Computed values

| compound | space group | system | theory | result | experimental value |
|---|---|---|---|---|---|
| ordered Zr₀.₅Ti₀.₅PdCuIn | #115 | - | DFT-HSE06 | volume 16.5 Å³/atom | - |
| RbAuS | Cmcm | - | DFT-HSE06 | computed band gap 2.84 eV | - |
| alpha-GeSe | Pnma | -1.5% biaxial strain in the (001) plane | r2SCAN+rVV10 | volume 23.4 Å³/atom | unstrained GeSe (Pnma): volume = 22.57 Å³/atom (diffraction) |
| La₂EuO₄I | #123 | - | DFT-r2SCAN | computed band gap 0.70 eV | - |